DFT results

orthorhombic Ag₂Co₅Ir [Amm2], +1% [001] uniaxial strain by HSE06 -> calculated band gap 0.00 eV
tetragonal FeSbO₄ [I4₁md], (001)-layered antiferromagnetic order by LDA -> calculated band gap 0.00 eV
ilmenite-type MgGeO₃ [R3̄], +0.5% [0001] uniaxial strain by HSE06 -> calculated band gap 5.99 eV; vs observed: unstrained MgGeO3 (Pbca): optical gap = 5.68 eV (polycrystal, 295 K, diffuse reflectance)
MnRh5Co2 [I4/mmm] by HSE06 -> calculated band gap 0.00 eV
V5MnFe4 [P4/mmm], +3% biaxial strain in the (001) plane by WC -> calculated band gap 0.00 eV
HfTi2Se6 [P-31c] by v2-sregTM -> calculated band gap 0.00 eV
triclinic C₂₀H₁₆Br₂ [P1̄] by HSE06+D3 -> calculated band gap 4.19 eV
monoclinic MnHfO₄ [P2₁/c] by PBEsol+DMFT -> calculated band gap 1.52 eV
monoclinic Cd₃S₂Te [Cm], (001) in-plane biaxial strain of +4.5%, no out-of-plane cell relaxation by r²SCAN -> calculated band gap 0.82 eV
wurtzite-stannite SnZnCu₂S₄, ε_biax = +2.4% in the (010) plane by HSE06 -> calculated band gap 1.31 eV
monoclinic C₄H₄I₂HgN₂ [C2/c] by DD-PBE0 -> calculated band gap 3.59 eV
triclinic Al₂Bi₂Li₄Se₃S₅ [P1] by HSE06 -> calculated band gap 1.92 eV